trigonal Se (P3121) by PBEsol (remark: doubtful: it relaxed to a cell whose proportions differ from the given one's by over 8%) => compression modulus 34 GPa; vs lab value: bulk modulus 9.1 GPa (hexagonal, 298 K)
CaCu5-type LaNi5 (P6/mmm), +3% biaxial strain in the (11-20) plane by PBEsol => spin polarization ratio near the Fermi energy -31.82 %, largest local magnetic moment (spin contribution) 0.329 μ_B, elastic strain energy 17.28 meV per atom, half-trace of the in-plane stress tensor (compression negative) 6.629 GPa
SiGe3 (P-6m2), +2% uniaxial strain along [1-100], other dimensions held by GFN1-xTB (tight binding) => calculated electronic band gap 0.0 eV
defect chalcopyrite mercury gallium selenide (I-4, No. 82), -3% biaxial strain in (110), no Poisson relaxation by PET-MAD-S 1.6 (machine-learned potential) => elastic strain energy 14.23 meV per atom, half-trace of the in-plane stress tensor (compression negative) -3.142 GPa
Te (tellurium) (Pm-3m, No. 221), (001)-plane biaxial strain: -2% by rSCAN => DOS within ~0.2 eV of EF 0.536 states/eV per atom, average vF 15.85 10⁵ m/s, elastic strain energy 9.837 meV per atom, half-trace of the in-plane stress tensor (compression negative) -2.100 GPa
PbSi3C3Sn (P3m1, No. 156), (0001)-plane biaxial strain: +0.8% by optB88-vdW (remark: doubtful: the k-mesh, or the interpolation on it, may be too coarse) => DOS within ~0.2 eV of EF 0.212 states/eV per atom
2H-indium(III) arsenide, under +2.25% shear between [1-100] and [11-20] by PET-MAD-S 1.6 (machine-learned potential) (remark: without LO-TO splitting) => ω_max(Γ) 210 cm⁻¹; vs lab value: InAs (P63mc): highest zone-centre phonon 217.2 cm⁻¹ (nanostructure, 78 K, Raman scattering)
HfMoWTiO8 (Pmmm, No. 47) by revPBE => magnetic moment per atom 0.2 μ_B/atom
4H-silicon carbide (P63mc, No. 186), under 5 GPa pressure by PET-MAD-S 1.6 (machine-learned potential) => lowest zone-center optical phonon frequency (negative if imaginary) 191.2 cm⁻¹
cubic perovskite SrNbO3 (Pm-3m) by vdW-DF-cx (remark: without LO-TO splitting) => ω_max(Γ) 627 cm⁻¹
pyrochlore Hg2Nb2O7, (001)-plane biaxial strain: +1% by HSE06+D3(BJ)-ATM (remark: doubtful: it includes the strain energy of another functional's geometry) => elastic strain energy 4.706 meV per atom
WC-type niobium mononitride, ε_[0001] = -0.5%, uniaxial by r2SCAN (remark: without LO-TO splitting) => ω_max(Γ) 543 cm⁻¹